DFT results

Crystal; Symmetry; measured; Theory; Result
AsKSe2; #9; -; HSE06+D3; computed band gap 2.3 eV
delafossite CoPdO2; R-3m; bulk modulus = 224 GPa (3-layer polytype, powder, high-pressure XRD to 10 GPa); LDA; compression modulus 257 GPa
AuITe; #14; -; GGA-PBEsol; heat of formation -0.1 eV atom⁻¹
hcp holmium; -; shear modulus = 26.3 GPa (CRC handbook value), Young's modulus = 67.1 GPa (hcp), Poisson's ratio = 0.231 (hcp), C11 = 76.5 GPa (295 K, measured values compiled by Hearmon), C12 = 26 GPa (α, hcp, single crystal, 300 K, adiabatic), C13 = 21.5 GPa (hcp, 300 K); revPBE+D3; "shear modulus of a randomly oriented polycrystal 29.1 GPa; E_iso 71.2 GPa; isotropic Poisson's ratio 0.222; elastic stiffness coefficient c11 78.3 GPa; elastic stiffness coefficient c12 21.0 GPa; elastic stiffness coefficient c13 23.8 GPa"